DFT (r2SCAN) predicts that intermetallic Au₂GaAl in P2₁/m, no. 11 has a density of 11.64 g/cm³, an energy above competing phases of -2 meV/atom, a cohesive energy of 3.63 eV/atom and a states at Fermi level of 0.23 per eV per atom.

DFT (r2SCAN) gives AsCrFSr in P4/nmm, no. 129 a density of 5.12 g/cm³, an energy above competing phases of -37 meV/atom, a cohesive energy of 4.31 eV/atom and a states at Fermi level of 0.41 per eV per atom.

DFT (r2SCAN) gives UCuSn in P63/mmc a bulk modulus of 77 GPa.

DFT (r2SCAN) gives manganese arsenide (Mn₃As) in Pm-3n, no. 223 a density of 6.99 g/cm³, an energy above competing phases of 177 meV/atom, a cohesive energy of 3.24 eV/atom and a states at Fermi level of 0.58 per eV per atom.

hybrid DFT (HSE06) gives barium copper oxide (BaCu₂O₂) in I4₁/amd, no. 141 a calculated least direct gap of 2.60 eV, a density of 5.92 g/cm³ and an energy above competing phases of -51 meV/atom.

DFT (PBEsol) gives BaCuO₆Se₂ in C2/c, no. 15 a strongest hopping in the frontier d bands of 0.099 eV, a spread of the frontier d orbitals' levels of 0.00 eV, a width of the frontier d band of 0.45 eV and a dimensions in which the strong hoppings join the ions of 1.

DFT (r2SCAN) gives barium bismuth oxide (BaBi₂O₆) in P-31m, no. 162 a density of 6.88 g/cm³, an energy above competing phases of -10 meV/atom and a cohesive energy of 4.12 eV/atom.

r2SCAN+U gives Na3LaMn3O3(AsO4)3 in P63/m a volume of 13.2 Å³/atom. In the lab, it shows a volume of 13.03 Å³/atom (293 K, diffraction).